First-principles data

formula & symmetry & case & theory & remark & top zone-centre optical mode [cm⁻¹] & lab value \\
\hline
NbO$_{10}$Sb$_{2}$Ta & Pm, #6 & - & MACE-MPA-0+D3(BJ) (machine-learned potential) & without LO-TO splitting & 860 & - \\
Sr2ZrPbO6 & Pmm2 & - & SevenNet-l3i5 (machine-learned potential) & without LO-TO splitting & 674 & - \\
Ag$_{2}$InMg & Fm$\bar{3}$m, #225 & on the lattice of MgAg2Cd & PET-OMat-S (machine-learned potential) & without LO-TO splitting & 194 & - \\
BrClI$_{4}$K$_{2}$Sn & I4mm, #107 & - & PET-MAD-S 1.6 (machine-learned potential) & without LO-TO splitting & 275 & - \\
lonsdaleite (C) & P63/mmc & -2% biaxial strain in the (0001) plane & GGA-PBE & without LO-TO splitting & 1366 & unstrained C (diamond, Fd-3m): highest zone-centre phonon 1332.3 cm⁻¹ (triply degenerate, only first-order mode, Raman) \\
Li2O & Fm-3m & +2.4% biaxial strain in the (001) plane & r2SCAN+D3(BJ) & doubtful; without LO-TO splitting & 565 & unstrained Li2O (antifluorite, Fm-3m): highest zone-centre phonon 520 cm⁻¹ (powder, Raman spectroscopy) \\
Sb$_{2}$SeTe$_{2}$ & - & atomically thin sheet, +0.5% biaxial strain in its plane & PET-MAD-S 1.6+D3(BJ) (machine-learned potential) & without LO-TO splitting & 191 & - \\
Ba$_{2}$O$_{6}$PbSn & P4/mmm, #123 & - & SevenNet-l3i5 (machine-learned potential) & without LO-TO splitting & 621 & - \\